CuAu-type BiNa
functional: DFT-PBE
a: 3.444 Å
lattice parameter c: 4.913 Å
mass per unit volume: 6.608 g/cm^3
mean nearest-neighbor separation: 3.444 Å
minimum distance between any two atoms: 3.444 Å
experiment: a = 3.46, c = 4.8 Å (powder), density 6.65 g/cm³ (X-ray)